Simulation summary

Crystal	Symmetry	Case	experimental value	Theory	Remark	Result
shandite Rh3Sn2S2	-	-	-	r²SCAN+rVV10	-	V/N 18 Å³/atom
MgTi2N3	Immm, #71	-	-	DFT-r2SCAN	-	mean interband contribution to Im ε between 800 and 2500 nm 4.0; average 700–1350 nm optical absorption per particle volume for a small spherical nanoparticle in water 18.8 μm² per μm³; average 400–700 nm optical absorption per particle volume for a small spherical nanoparticle in water 10.3 μm² per μm³
Mg3Al2Si3O12	Ia-3d	-	-	Boltzmann equation in r²SCAN	-	average frequency-normalised phonon broadening at 300 K at the r2SCAN level 3.9 %
LiCd7	Fm-3m, #225	-	-	DFT-r2SCAN	-	V/N 21 Å³/atom
dizirconium silicide	I4/mcm, #140	-	-	r²SCAN, from the Fermi surface	-	direction-averaged plasma frequency 3.52 eV
Pt2Ge3	Pnma, #62	-	-	DFT-r2SCAN	-	shear modulus μ 64 GPa; elastic modulus (E) 166 GPa
tetragonal TlInTe2	I4/mcm	(310) surface	-	DFT-r2SCAN	-	E_surf 0.2 J/m^2
SrSi2O5	C2/c	-	-	G₀W₀@r²SCAN (with r²SCAN's spin-orbit coupling added)	-	computed spin-orbit-corrected G0W0 minimum direct gap 7.87 eV; computed Eg,dir − Eg (G0W0+SOC) 0.00 eV
δ-Pd2Al3	P-3m1	-	-	DFT-r2SCAN	-	electrical resistivity of a square nanowire 8 nm wide at 300 K (r2SCAN, with any SOC correction) 20.4 uOhm cm; electron mean free time in the Drude model at 300 K 22.4 fs; r2SCAN Ziman electron-phonon resistivity at 77 K, SOC-corrected where applicable 0.74 uOhm cm; r2SCAN plasma frequency 5.90 eV; temperature coefficient of the phonon-limited resistivity at 300 K (r2SCAN, with any spin-orbit correction) 0.387 % per K; r2SCAN electrical resistivity anisotropy ratio (max/min, including any SOC correction) 1.38
ScCu3Ga2	P6_3/mmc, #194	-	-	DFT-r2SCAN	-	formation energy from the elements -0.3 eV/atom
Fe2Zn3	I4/mmm, #139	-	-	DFT-r2SCAN	-	width of the photon-energy range with indefinite permittivity 0.00 eV; metric chroma (C*) 6; L* 79; a* (CIE 1976 L*a*b*) 3; b* (yellowness/blueness) 5; lowest principal plasma energy 6.41 eV
ZrSnSe4	P2/m, #10	temperature: 300	-	r²SCAN+rVV10	-	r2SCAN BTE 4ph share of heat-carrying phonon scattering at T = 300 K 17.0 %; Λ50 at 300 K (phonon BTE, r2SCAN) 29.1 nm
GaV3O9	C2/c, #15	-	-	DFT-r2SCAN	-	highest zone-centre vibrational wavenumber excluding the longitudinal-optical (LO) shift 1043 1/cm; dominant Raman peak position (700–1400 cm⁻¹ window) 1010 1/cm; absolute Raman efficiency of the dominant line in the 700–1400 cm⁻¹ window 500.5 10⁻⁹ per cm and steradian; peak area of the strongest Raman mode in the 700–1400 cm⁻¹ region normalized to the area of the entire spectrum 37 %; combined scattering efficiency of all Raman peaks from 700 to 1400 cm⁻¹ (longitudinal optical phonons omitted) 651.3 10⁻⁹ per cm and steradian
VNi2P3	Pnma	(031) surface, no spin	-	DFT-r2SCAN	-	WF 5.0 eV
bismuth tungsten oxide	Aea2, #41	-	Bi2WO6 (Pca21): volume 13.53 Å³/atom (296 K, diffraction)	DFT-r2SCAN	-	V/N 14 Å³/atom
L12 Fe3Ni	-	-	-	DFT-r2SCAN	-	mass per unit volume 8.06 g/cm^3; energy relative to competing phases 85 meV per atom; cohesive energy per atom 4.64 eV/atom; D(EF) 0.97 per eV per atom
Mg2CdZn2S5	I-4m2, #119	-	-	DFT-HSE06	-	computed minimum direct band gap 3.39 eV
CaZrO3	R3c	-	-	DFT-r2SCAN	-	largest principal value of the r2SCAN BTE lattice thermal conductivity tensor at 600 K 4.47 W/(m K)
Sr2FePdO6	R-3, #148	-	-	r²SCAN+U	-	formation energy from the elements -1.9 eV/atom
NaHf3S6	P-3m1, #164	-	-	r²SCAN+rVV10	-	charge-current spin polarization Pj (majority spin positive) 0.00 %; rms electron velocity at the Fermi level 4.52 10⁵ m/s; smallest principal plasma frequency 0.22 eV; ρ0λ 33.3 10⁻¹⁶ Ω m²; best-axis resistivity scaling figure of merit ρ0 × λ 22.2 10⁻¹⁶ Ω m²; ħω_p,a 3.24 eV
PbCu6O2(SeO3)2Cl5	C2/m	-	-	r²SCAN+U with the gap of HSE06, with independent particles	-	optical constant k of the film at 193 nm 0.55; optical constant n of the film at a wavelength of 193 nm 2.24
(01-1) Al23B50 surface	P-1, #2	-	-	DFT-r2SCAN	-	E_surf 1.8 J/m^2
Zn3BeO4	I-42m	temperature: 300, grain: 20, mass of: Be, mass: 65.4	-	Boltzmann equation in r²SCAN, with Be's mass set to 65.4	-	average lattice thermal conductivity at 300 K (BTE, r2SCAN) with the atomic mass of one element changed 26.83 W/(m K); largest principal value of the r2SCAN BTE lattice thermal conductivity tensor at 300 K with the mass of one element artificially altered 27.80 W/(m K); lowest directional κL at 300 K (r2SCAN, phonon BTE, mass of one element altered) 24.91 W/(m K); r2SCAN-BTE phonon thermal conductivity anisotropy factor (highest/lowest direction) at 300 K after changing the atomic mass of one element 1.12; direction-averaged κL at 300 K without isotope scattering (r2SCAN phonon BTE, modified atomic mass for one element) 28.37 W/(m K); mean phonon Γ/ω at 300 K (r2SCAN BTE, atomic mass of one species altered) 1.10 %
rock-salt BaO	Fm-3m	-	linear thermal expansion coefficient 17.8 10⁻⁶/K (cubic)	fully quasi-harmonic phonons in HSE06 (with r²SCAN's k-mesh correction)	-	directionally averaged coefficient of linear thermal expansion at 300 K from HSE06 within the full quasiharmonic approximation 19.5 ppm/°C
(20-21) La3ZnCrS7 surface	P6_3, #173	-	-	DFT-r2SCAN	may be polar	E_surf 0.7 J/m^2
Cu2CdGeTe2S2	C2	-	-	DFT-HSE06	-	computed energy band gap 1.1 eV
YGa6	P4/nbm, #125	-	-	DFT-r2SCAN	-	mass per unit volume 6.38 g/cm^3; energy relative to competing phases -8 meV per atom; cohesive energy per atom 3.37 eV/atom; D(EF) 0.14 per eV per atom
MgAl2	Fd-3m, #227	-	-	DFT-r2SCAN	-	bulk modulus K 69 GPa
Cs2SnSe3	C2/m, #12	-	-	phonons at Γ and the response to a field (r²SCAN+rVV10)	-	ε_static as supplied to AMSET 7.4; effective polar phonon energy 12 meV
Sc3SbO7	Cmcm, #63	-	-	DFT-HSE06	-	V/N 11 Å³/atom
Sr5Mn5O13	P4/m, #83	-	-	derived from displacements and Berry phases for the dielectric response (r²SCAN+U)	-	lowest IR-active phonon frequency 94 1/cm
HoTaC2	R-3m, #166	-	-	DFT-r2SCAN	-	mass per unit volume 11.83 g/cm^3; energy relative to competing phases -57 meV per atom; D(EF) 0.14 per eV per atom